Calculated properties

formula & symmetry & functional & remark & formation enthalpy [eV atom⁻¹] & measured \\
\hline
tin copper oxide (SnCuO2) & #99 & DFT (PBEsol) & doubtful: it includes the strain energy of another functional's geometry & -0.84 & - \\
Al2NAs & #8 & DFT (PBEsol) & - & -0.64 & - \\
Al3P2As & P3m1 & DFT (PBE) & - & -0.60 & - \\
NiPt5GeSi5 & #6 & MACE-MPA-0 (machine-learned potential) & - & -0.52 & - \\
Cd2Ge2N3Cl3 & R3 & PBEsol+D3 & doubtful: it includes the strain energy of another functional's geometry & -0.31 & - \\
GeSiCSn & P3m1 & DFT-LDA & doubtful: it includes the strain energy of another functional's geometry & 0.44 & - \\
P-AuBr & - & MACE-MPA-0 (machine-learned potential) & doubtful: it includes the strain energy of another functional's geometry & -0.23 & formation enthalpy = -14 kJ/mol (powder, 298.15 K, evaluated thermochemical table) \\
InAlPBi & #160 & AM05 & doubtful: it includes the strain energy of another functional's geometry & 0.02 & - \\
intermetallic Ru2Ni & #189 & PET-OMat-S (machine-learned potential) & - & 0.11 & - \\
intermetallic MgCuBi & #129 & PET-OMat-S (machine-learned potential) & - & -0.04 & - \\
GeSi3C3Sn & #156 & DFT-LDA & doubtful: it includes the strain energy of another functional's geometry & 0.25 & - \\
platinum palladium silicide (PtPdSi2) & #123 & PET-OMat-S (machine-learned potential) & - & -0.25 & - \\
AuScZn2 & Fm-3m & DFT (PBE) & - & -0.46 & - \\
strontium dysprosium manganese oxide (SrDyMn2O5) & #129 & PBE+U & - & -2.81 & - \\
yttrium gallium nitride (YGaN2) & #156 & DFT (PBEsol) & - & -0.90 & - \\
HfLu & P-6m2 & DFT (PBE) & - & 0.08 & - \\